Computed values

r2SCAN gives monoclinic Pt3S2Se3Te [No. 8] (-4.5% biaxial strain in the (010) plane) an electronic density of states near the Fermi level (within about 0.2 eV) of 0.205 states/eV per atom.
r2SCAN predicts that trigonal Mo6Ni2Pt [No. 164] has an electronic density of states near the Fermi level (within about 0.2 eV) of 1.040 states/eV per atom.
MGGAC predicts that tetragonal CoNi4Pt5 [No. 123] has an electronic density of states near the Fermi level (within about 0.2 eV) of 0.812 states/eV per atom, a spin polarization near the Fermi level of -58.74 % and a maximum local spin moment of 2.191 μ_B.
LDA predicts that α-CW has an electronic density of states near the Fermi level (within about 0.2 eV) of 0.148 states/eV per atom, a G_Hill of 307.4 GPa, a Hill-averaged Young's modulus of 744.6 GPa, a C11 of 764.5 GPa, a C12 of 258.9 GPa and a C13 of 200.9 GPa. Experiment gives it a shear modulus of 270 GPa (298 K), a Young's modulus of 720 GPa (298 K), a C11 of 720 GPa (single crystal), a C12 of 254 GPa (single crystal, ultrasonic pulse-echo) and a C13 of 267 GPa (single crystal).
r2SCAN+rVV10 gives Cd3LaZr2 [P4/mmm] (on the lattice of Mg3LaZr2) an electronic density of states near the Fermi level (within about 0.2 eV) of 0.960 states/eV per atom.
LDA gives NiPd3InBi [P3m1] an electronic density of states near the Fermi level (within about 0.2 eV) of 0.582 states/eV per atom.
r2SCAN predicts that rhombohedral F6TlW [No. 148] has an electronic density of states near the Fermi level (within about 0.2 eV) of 2.009 states/eV per atom.
LDA gives trigonal Se6Ti2Zr [No. 162] an electronic density of states near the Fermi level (within about 0.2 eV) of 0.277 states/eV per atom.
AM05 gives tetragonal AlCo5Cu [No. 107] an electronic density of states near the Fermi level (within about 0.2 eV) of 1.112 states/eV per atom, a spin polarization near the Fermi level of -62.00 % and a maximum local spin moment of 1.632 μ_B.
OFR2 predicts that hexagonal InNiY [No. 189] (+1% biaxial strain in the (10-10) plane) has an electronic density of states near the Fermi level (within about 0.2 eV) of 0.807 states/eV per atom.
LDA predicts that monoclinic CoPtSn [No. 12] has an electronic density of states near the Fermi level (within about 0.2 eV) of 0.944 states/eV per atom, a spin polarization near the Fermi level of -50.27 % and a maximum local spin moment of 0.882 μ_B.
TASK gives monoclinic AlGaLa4Ru4 [No. 5] (+1.2% biaxial strain in the (100) plane) an electronic density of states near the Fermi level (within about 0.2 eV) of 0.383 states/eV per atom.
HSE06 gives tetragonal MgNi4Si3Y2 [No. 115] (+0.5% biaxial strain in the (110) plane) an electronic density of states near the Fermi level (within about 0.2 eV) of 0.388 states/eV per atom.
PBEsol predicts that tetragonal AlFe2Ti [No. 123] (-2.25% biaxial strain in the (100) plane, other dimensions held) has an electronic density of states near the Fermi level (within about 0.2 eV) of 1.119 states/eV per atom, a mean Fermi velocity ⟨vF⟩ of 2.052 10⁵ m/s, a spin polarization near the Fermi level of -34.30 %, a maximum local spin moment of 0.262 μ_B, an E_strained − E_unstrained of 18.68 meV per atom and a direction-averaged in-plane stress σip (positive for tension) of -11.69 GPa.
HISS predicts that orthorhombic AgCo3Fe [No. 63] has an electronic density of states near the Fermi level (within about 0.2 eV) of 0.221 states/eV per atom, a spin polarization near the Fermi level of -13.50 % and a maximum local spin moment of 3.321 μ_B.
HSE06 predicts that CsCl-type InPd (+1.2% biaxial strain in the (110) plane) has an electronic density of states near the Fermi level (within about 0.2 eV) of 0.253 states/eV per atom and a mean Fermi velocity ⟨vF⟩ of 14.20 10⁵ m/s.